Calculated properties

Experimentally, BaFe2As2 (I4/mmm) has a = 3.963 Å. When tetragonal BaFe2As2 is calculated with GGA-PBEsol, the lattice constant a is 3.913 Å, the lattice constant c is 12.39 Å, the density is 6.984 g/cm³, the mean distance to the nearest neighbour is 2.507 Å and the shortest distance between two atoms is 2.294 Å.
When a Ge atom occupying an Al lattice site in InGaAlN3 [P3m1] (1 in 4) is calculated with GGA-PBE, the lattice constant a is 3.314 Å, the lattice constant c is 8.188 Å, the mean distance from the doped site to its 4 nearest neighbours is 1.992 Å and the change in volume per atom is 1.799 %.
We ran GGA-PBEsol on Cs2Ni3P2I2 [Fmm2] and found that its lattice constant a is 6.306 Å, its lattice constant b is 14.95 Å and its lattice constant c is 10.88 Å.
When InAlO3 [P63/mmc] is calculated with GGA-PBE, the lattice constant a is 3.286 Å and the lattice constant c is 12.03 Å.
We ran GGA-PBEsol on Ni substituting for Co in CoP [Pnma] (1 in 16) and found that its lattice constant a is 5.012 Å, its lattice constant b is 3.235 Å, its lattice constant c is 5.481 Å, its mean distance from the doped site to its 10 nearest neighbours is 2.429 Å and its change in volume per atom is 0.427 %.
When BiSbTe2 [P3m1] is calculated with PBE+D3(BJ), the lattice constant a is 4.361 Å and the lattice constant c is 23.60 Å.
When a Si atom occupying a P lattice site in pretulite (ScPO4) (1 in 6) is calculated with r²SCAN, the lattice constant a is 6.604 Å, the lattice constant c is 5.836 Å, the mean distance from the doped site to its 4 nearest neighbours is 1.617 Å and the change in volume per atom is 0.964 %.
We ran r²SCAN on GeSi2C2Sn [I-4m2] and found that its lattice constant a is 3.494 Å, its lattice constant c is 15.18 Å, its density is 4.866 g/cm³, its mean distance to the nearest neighbour is 2.084 Å and its shortest distance between two atoms is 2.004 Å.
We ran LDA on CoAg [P-6m2] and found that its lattice constant a is 2.641 Å, its lattice constant c is 4.392 Å, its density is 10.44 g/cm³, its mean distance to the nearest neighbour is 2.641 Å and its shortest distance between two atoms is 2.641 Å.
We ran GGA-PBE on ScAl3N4 [Pm-3m] and found that its lattice constant a is 4.218 Å.
When a Zr atom occupying a Sn lattice site in cubic perovskite BaSnO3 (1 in 7) is calculated with GGA-PBEsol, the lattice constant a is 4.142 Å, the mean distance from the doped site to its 6 nearest neighbours is 2.082 Å and the change in volume per atom is 0.552 %.
When a Sn atom occupying an In lattice site (site 5 of 5) in Au4In7Bi [Amm2] (7.14% Sn) is calculated with GGA-PBE, the lattice constant a is 4.756 Å, the lattice constant b is 9.581 Å, the lattice constant c is 13.44 Å, the mean distance from the doped site to its 4 nearest neighbours is 2.914 Å and the change in volume per atom is 0.433 %.
When a S atom occupying a N lattice site (site 1 of 8) in Si5GeN8 [Pm] (1 in 16) is calculated with GGA-PBE, the lattice constant a is 7.772 Å, the lattice constant b is 2.950 Å, the lattice constant c is 7.851 Å, the mean distance from the doped site to its 3 nearest neighbours is 2.321 Å and the change in volume per atom is 2.879 %.
Experiment gives Ni3CdC (Pm-3m) a = 3.844 Å (powder). We ran GGA-PBEsol on antiperovskite Ni3CdC and found that its lattice constant a is 3.812 Å.
We ran GGA-PBE on a Si atom occupying a N lattice site (next to 6 Sc) in GaSc3N4 [P4/mmm] (12.5% Si) and found that its lattice constant a is 3.386 Å, its lattice constant c is 8.853 Å, its mean distance from the doped site to its 6 nearest neighbours is 2.448 Å and its change in volume per atom is 13.95 %.
We ran GGA-PBEsol on an As atom occupying a Se lattice site in Cd2Hg2SeTe3 [P3m1] (1 in 4) and found that its lattice constant a is 4.505 Å, its lattice constant c is 14.86 Å, its mean distance from the doped site to its 4 nearest neighbours is 2.583 Å and its change in volume per atom is -0.498 %.
As measured, Nb3Pb (Pm-3n) has a = 5.27 Å (Cr3Si type). We ran r²SCAN on A15 Nb3Pb and found that its lattice constant a is 5.352 Å.
When TiO2 (I4/m) is measured, a = 10.161, c = 2.97 Å (hollandite TiO2(H)). When TiO2 [I4/m] is calculated with GGA-PBEsol, the lattice constant a is 8.663 Å and the lattice constant c is 3.762 Å.
When Mo3CoB3 [Cmcm] is calculated with GGA-PBEsol, the lattice constant a is 3.142 Å, the lattice constant b is 8.385 Å and the lattice constant c is 10.69 Å.
When a Cl atom occupying a Se lattice site in zinc-blende HgSe [F-43m] (1 in 16) is calculated with r²SCAN, the lattice constant a is 6.211 Å, the mean distance from the doped site to its 4 nearest neighbours is 2.942 Å and the change in volume per atom is 1.344 %.
We ran r²SCAN on a Sn atom occupying an Al lattice site in AlInGa2O6 [R3] (1 in 4) and found that its lattice constant a is 5.128 Å, its lattice constant c is 13.77 Å, its mean distance from the doped site to its 6 nearest neighbours is 2.077 Å and its change in volume per atom is 3.721 %.
We ran r2SCAN+D3(BJ) on S substituting for Se (site 2 of 4) in WHf3Se8 [Pmm2] (1 in 16) and found that its lattice constant a is 3.538 Å, its lattice constant b is 12.96 Å, its lattice constant c is 6.201 Å, its mean distance from the doped site to its 3 nearest neighbours is 2.537 Å and its change in volume per atom is -0.604 %.
As measured, SnO2 (P42/mnm) has a density of 6.95 g/cm³ (298 K). When pyrite-type SnO2 [Pa-3] is calculated with GGA-PBEsol, the lattice constant a is 5.117 Å, the density is 7.470 g/cm³, the mean distance to the nearest neighbour is 2.090 Å and the mean distance from Sn to its 6 nearest neighbours is 2.090 Å.
When a P atom occupying a Se lattice site (next to 6 Bi) in Bi3InS3Se3 [Cm] (1 in 9) is calculated with PBE+D3(BJ), the lattice constant a is 6.973 Å, the lattice constant b is 4.031 Å, the lattice constant c is 18.31 Å, the mean distance from the doped site to its 6 nearest neighbours is 2.935 Å and the change in volume per atom is -1.844 %.